First-principles data

Task: estimate the DFT (PBEsol) result for Mg2HgSeTe2 (space group I-4m2).
Answer: volume per atom 31.2 Å³ per atom

Q: What does PET-OMAD-S (machine-learned potential) give for IrRu (space group P-3m1)?
A: The volume per atom is 13.7 Å³ per atom.

Q: What does PET-OMAD-S (machine-learned potential) give for antifluorite Na<sub>2</sub>S (space group Fm-3m)?
A: The volume per atom is 23.0 Å³ per atom.
In experiments on Na2S (Fm-3m), the volume is 23.39 Å³/atom (diffraction).

Task: estimate the GFN1-xTB (tight binding) result for cubic GaP.
Answer: volume per atom 22.5 Å³ per atom
Measurements on GaP (F-43m) find a volume of 20.24 Å³/atom (diffraction).

Q: What does CHGNet 0.3.0 (machine-learned potential) give for KTaO3 (space group Pm-3m) (-3.6% biaxial strain in the (001) plane)?
A: The volume per atom is 12.4 Å³ per atom.
Experiment gives unstrained KTaO3 (Pm-3m) a volume of 12.69 Å³/atom (298 K, diffraction).

Task: estimate the r2SCAN+rVV10 result for 2H-AlN (under biaxial strain of -1% in the (0001) plane).
Answer: volume per atom 10.2 Å³ per atom
Experiment gives unstrained AlN (P63mc) a volume of 10.43 Å³/atom (diffraction).

Task: estimate the DFT (PBEsol) result for NiAs-type SnCu (space group P63/mmc) (-1% uniaxial strain along [0001]).
Answer: volume per atom 18.2 Å³ per atom
As measured, unstrained SnCu (P63/mmc) has a volume of 19.33 Å³/atom (diffraction).

Q: What does DFT (PBEsol) give for Al<sub>2</sub>Re (space group P6<sub>3</sub>/mmc)?
A: The volume per atom is 16.1 Å³ per atom.

Q: What does r2SCAN meta-GGA give for Sn<sub>2</sub>CaSb<sub>2</sub> (space group P-3m1)?
A: The volume per atom is 32.2 Å³ per atom.

Task: estimate the r2SCAN meta-GGA result for PbRb<sub>2</sub>Cl<sub>6</sub> (space group Fm-3m).
Answer: volume per atom 30.1 Å³ per atom
Experiment gives it a volume of 29.63 Å³/atom (diffraction).

Task: estimate the MACE-MPA-0 (machine-learned potential) result for BaCu2Se2 (space group I4/mmm).
Answer: volume per atom 22.4 Å³ per atom
When it is measured, the volume is 21.52 Å³/atom (diffraction).

Q: What does r2SCAN meta-GGA give for NaNCO (space group R3m) (+1% biaxial strain in the (11-20) plane)?
A: The volume per atom is 13.9 Å³ per atom.
In the lab, unstrained NaNCO (R3m) shows a volume of 13.93 Å³/atom (diffraction).